When Mg2SCl2 (No. 164) is calculated with LDA, the volume is 19.3 Å³/atom.

When PtPd2Cu (Cmmm) is calculated with HISS, the density of states N(E) averaged over approximately EF ± 0.2 eV is 0.614 states/eV per atom and the average Fermi velocity is 5.485 10⁵ m/s.

We ran MACE-MPA-0+D3(BJ) (machine-learned potential) on Sn3GeS2Se6 (P3m1) (-0.8% biaxial strain in the (0001) plane) and found that its E_strained − E_unstrained is 1.246 meV atom⁻¹ and its mean in-plane stress (negative in compression) is -1.063 GPa.

We ran r2SCAN+rVV10 on CoCrNb (No. 74) (external pressure of 6 GPa) and found that its calculated E_gap is 0.00 eV.

When YMn2Si2 (I4/mmm) is calculated with PBEsol+SOC, the calculated E_gap is 0.00 eV.

When TiTa2Nb3C3 (R3) is calculated with r2SCAN+SOC, the ΔEf is -0.69 eV/atom.

We ran HSE06 on Pt10RhIr (No. 12) (biaxially strained by +4.5% in the (001) plane) and found that its volume is 15.2 Å³/atom.

We ran PBEsol on Mg3HgSeTe3 (No. 38) and found that its K0 is 39 GPa.

We ran HSE06 on MgTe (Fm-3m) (+0.5% biaxial strain in the (001) plane) and found that its calculated Eg (direct) is 2.958 eV. In the lab, unstrained MgTe (F-43m) shows a band gap of 3.6 eV.

When NbIr2 (Cmcm) is calculated with r2SCAN, the ΔEf is -0.50 eV/atom.

When ZnLiPdCa (No. 160) is calculated with PET-MAD-S 1.6 (machine-learned potential), the K0 is 46 GPa.

We ran LDA on ordered Si0.5Sn0.5 (No. 166) ([0001] axis strained uniaxially by +0.5%) and found that its density of states N(E) averaged over approximately EF ± 0.2 eV is 0.232 states/eV per atom and its average Fermi velocity is 4.682 10⁵ m/s.

When TiZrHfN3 (No. 156) is calculated with r2SCAN, the lattice constant a is 3.160 angstrom, the c lattice constant is 7.690 angstrom, the theoretical density is 8.978 g cm⁻³ and the ⟨dNN⟩ is 2.205 angstrom.

When Al2CuPt3 (No. 156) (biaxially strained by +1.2% in the (0001) plane) is calculated with PET-MAD-S 1.6 (machine-learned potential), the lowest ω_opt(Γ) (< 0 if imaginary) is 45.11 1/cm.

When InAlSb2 (R3m) is calculated with optB86b-vdW, the calculated Eg (direct) is 0.195 eV.

When ordered Ge0.125Si0.875 (No. 156) (biaxially strained by -1.5% in the (10-10) plane) is calculated with r2SCAN, the c lattice constant is 12.53 angstrom, the theoretical density is 2.805 g cm⁻³, the ⟨dNN⟩ is 2.340 angstrom, the distance from germanium to the closest atom in its first coordination shell is 2.355 angstrom, the maximum distance from Ge to its first-shell neighbors is 2.383 angstrom and the ε⊥ (normal to the (10-10) plane) is 0.678 %.

When CuSrSb (No. 194) is calculated with HISS, the calculated E_gap is 0.69 eV.

We ran GFN1-xTB (tight binding) on In5NP3As (Imm2) (-1% uniaxial strain along [100]) and found that its E_strained − E_unstrained is 0.532 meV atom⁻¹ and its σ (uniaxial, tension positive) is -0.692 GPa.

When Sn2SrBaSe6 (No. 38) is calculated with PBEsol, the density of states N(E) averaged over approximately EF ± 0.2 eV is 0.247 states/eV per atom.

We ran PBEsol on CdZn3Hg2Se6 (No. 1) (remark: doubtful: the gap is so narrow that the bands may be inverted) and found that its direction-averaged hole mass mh (harmonic mean) is 0.073 m₀.

We ran r2SCAN on isokite (MgCaPO4F) (strained +3.38% in shear between [100] and [010]) and found that its E_strained − E_unstrained is 1.801 meV atom⁻¹ and its shear stress τ is 1.613 GPa.

When PtSnS2TeSe (No. 12) is calculated with rev-vdW-DF2 (remark: doubtful: it includes the strain energy of another functional's geometry), the formation energy referenced to the P2/m phases of SnPtS2Te2 and SnPtS2Se2 is -1.072 meV atom⁻¹.

When fluorite-type nickel disilicide is calculated with PBEsol, the density of states N(E) averaged over approximately EF ± 0.2 eV is 0.295 states/eV per atom and the average Fermi velocity is 6.591 10⁵ m/s.

We ran PBEsol on Ca2SrTe3 (No. 164) and found that its lowest ω_opt(Γ) (< 0 if imaginary) is 68.84 1/cm, its average ε∞ is 6.670, its isotropically averaged linear thermal expansion coefficient (TEC) at room temperature is 15.14 ppm/°C, its CTE perpendicular to c at room temperature is 15.34 ppm/°C, its linear expansion coefficient α∥c at room temperature is 14.72 ppm/°C and its overall Grueneisen parameter (T = 300 K) is 1.437.

When Sn2Ni2ScLa (No. 164) (external pressure of 3 GPa) is calculated with rev-vdW-DF2, the volume is 20.1 Å³/atom.

We ran r2SCAN+SOC on Rb2BaSnI6 (R3) and found that its calculated E_gap is 2.93 eV.

We ran LDA on RhMoTa6 (No. 65) and found that its ΔEf is -0.19 eV/atom.

When AuPtBa2 (No. 38) (external pressure of 1.5 GPa) is calculated with N12, the volume is 30.0 Å³/atom.

We ran r2SCAN on SnAgSb2 (No. 65) and found that its ΔEf is 0.14 eV/atom.

When Mg2Zr3 (No. 166) is calculated with MACE-MPA-0 (machine-learned potential), the ΔEf is 0.10 eV/atom.

We ran PBEsol on CuNiLaSi (No. 187) (remark: without LO-TO splitting) and found that its top zone-centre optical mode is 354 1/cm.

We ran HSE06 on ZrNbCN (No. 160) (lattice parameters set to VZrCN values) and found that its lowest ω_opt(Γ) (< 0 if imaginary) is 202.7 1/cm.